| Crystal | Space group | System | Theory | Volume [Å^3/atom] | experimental value |
|---|---|---|---|---|---|
| beta-Br4Si | - | (100) biaxial strain, ε = +1% | rev-vdW-DF2 | 33.2 | unstrained Br4Si (P21/c): volume = 33.91 Å³/atom (147 K, diffraction) |
| wurtzite ZnSe | P63mc | - | GGA-PBEsol | 22.5 | volume = 22.39 Å³/atom (diffraction) |
| Fe3CoMn3 | Cm | - | MACE-MPA-0 (machine-learned potential) | 10.7 | - |
| Rh2Si2Y | I4/mmm | - | PET-MAD-S 1.6 (machine-learned potential) | 16.2 | - |
| Al12Mo2NbTa | Pmmm | (001) biaxial strain, ε = +1.5% | r²SCAN | 15.6 | - |
| Si2Ta3Zr | Pmc21 | (001) biaxial strain, ε = -1.5% | GGA-PBE | 16.6 | - |
| FeMnNiPt | P4mm | (100) biaxial strain, ε = +1.5% | LDA | 12.1 | - |
| L11 CuNi | - | - | GGA-PBEsol | 10.8 | - |
| TiO2 | P3221 | - | r²SCAN | 19.8 | TiO2 (P42/mnm): volume = 10.41 Å³/atom (diffraction) |
| B2 VRu | Pm-3m | -2% biaxial strain in the (001) plane | GGA-PBE | 13.5 | unstrained VRu (Pm-3m): volume = 13.37 Å³/atom (diffraction) |
| wurtzite TeZn | - | - | GGA-PBEsol | 28.0 | volume = 27.59 Å³/atom (diffraction) |
| CdS2Zn | P-4m2 | - | LDA | 21.0 | - |
| Au3Li | I4/mmm | - | WC | 16.2 | Au3Li (Pm-3m): volume = 15.68 Å³/atom (diffraction) |
| CdMgTe4Zn2 | P-4m2 | - | r²SCAN | 31.5 | - |
| Al8As10GaIn | Cm | (100) biaxial strain, ε = -2% | PET-OMat-S (machine-learned potential) | 23.4 | - |
| Cd2STe | Cm | - | Stillinger-Weber (force field) | 29.1 | - |
| 21R-CSi | - | (10-10) biaxial strain, ε = +0.8% | MEAM (force field) | 10.5 | unstrained CSi (P3m1): volume = 10.35 Å³/atom (diffraction) |
| Hf3Se8Zr | P2/m | (100) biaxial strain, ε = +1.5% | PET-MAD-S 1.6+D3(BJ) (machine-learned potential) | 25.7 | - |
| MoP | P-6m2 | -3% uniaxial strain along [11-20] | r²SCAN | 14.2 | unstrained MoP (P-6m2): volume = 14.35 Å³/atom (diffraction) |
| C4Hf3Nb3 | P3m1 | - | r²SCAN | 14.1 | - |
| B4Fe7Ni | Amm2 | at 2.5 GPa | GGA-PBE | 8.9 | - |
| Cd2SSe | R3m | R3m ordering, 25% unlike pairs | GGA-PBE | 27.9 | - |
| MgO3Ti | R-3c | at 12 GPa | rigid-ion Morse (force field) | 9.8 | MgO3Ti (R-3) at ambient pressure: volume = 10.26 Å³/atom (diffraction) |
| Ga2In4LuY | Pmm2 | (001) biaxial strain, ε = +3% | SevenNet-0 (machine-learned potential) | 23.4 | - |
| Al4As5Ga4P3 | Pm | -0.8% [010] uniaxial strain | PET-OMat-S (machine-learned potential) | 22.5 | - |
| BCGa | P-6m2 | - | GGA-PBE | 11.0 | - |
| Al6Ca4O13 | I-43m | (001) biaxial strain, ε = -3% | PET-MAD-S 1.6 (machine-learned potential) | 14.4 | unstrained Al6Ca4O13 (I-43m): volume = 15.12 Å³/atom (diffraction) |
| MgAg2 | Fd-3m | - | rVV10 | 20.1 | - |
| AuCu3O8 | Amm2 | at 8 GPa | PBE+D3(BJ) | 9.8 | - |
| Al2I2P2Zn | P1 | - | PET-MAD-S 1.6 (machine-learned potential) | 27.5 | - |
| Li | Im-3m | - | r²SCAN | 21.1 | volume = 21.63 Å³/atom (293 K, diffraction) |
| Al2B3N6Y | P-6m2 | - | rVV10 | 12.2 | - |